When Cl4 Fe1 Mn1 (R-3m, #166) is calculated with r2SCAN+U+rVV10, the E_f is -1.42 eV atom⁻¹.
When Na1 Rb5 Se3 (Amm2, #38) (gap: G0W0, wavelength: 589, thickness: 500) is calculated with r2SCAN+rVV10, the calculated Kane energy at the minimum direct band gap is 1.16 eV.
We ran r2SCAN+U on Li2 Mn1 O3 (Cmc21, #36) and found that its E_f is -2.17 eV atom⁻¹. When Li2 Mn1 O3 (C2/m) is measured, the formation enthalpy is -1230 kJ/mol, or -2.13 eV/atom (powder, quoted experimental value).
We ran r2SCAN+U on FeO2 (P2/c) and found that its ρ is 5.07 g/cm3 and its energy relative to competing phases is 207 meV atom⁻¹.
We ran DFT-r2SCAN on Ba1 Be1 O5 Y2 (I4/mcm, #140) and found that its cell volume per atom is 12.4 A^3/atom.
We ran DFT-r2SCAN on Na1 Nb1 O2 (P63/mmc, #194) and found that its ρ is 5.58 g/cm3, its energy relative to competing phases is 33 meV atom⁻¹ and its cohesion energy is 5.73 eV atom⁻¹.
When Au1 Rb2 Sn1 (P-4m2, #115) is calculated with mBJ, the calculated TB-mBJ direct–fundamental bandgap difference ΔE_g is 0.00 eV.
We ran DFT-r2SCAN on Ir1 Si1 U1 (Pnma, #62) and found that its total DOS at the Fermi energy is 0.691 per eV per atom.
We ran DFT-r2SCAN on Fe1 Ga1 (P4/mmm, #123) and found that its net magnetic moment μ is 0.00 μB/atom.
When Li2 Mg1 Se4 Sn1 (P2/m, #10) is calculated with r2SCAN+rVV10, the ρ is 4.80 g/cm3, the energy relative to competing phases is 58 meV atom⁻¹ and the cohesion energy is 3.45 eV atom⁻¹. Experimentally, Li2 Mg1 Se4 Sn1 (orthorhombic) has a density of 3.867 g/cm³ (calculated from X-ray cell).
When C2 Ca1 Mo1 (P63/mmc, #194) is calculated with DFT-r2SCAN, the calculated energy gap is 0.00 eV.
When Co1 O2 Rb1 (P42/m, #84) is calculated with r2SCAN+U, the net magnetic moment μ is 0.20 μB/atom.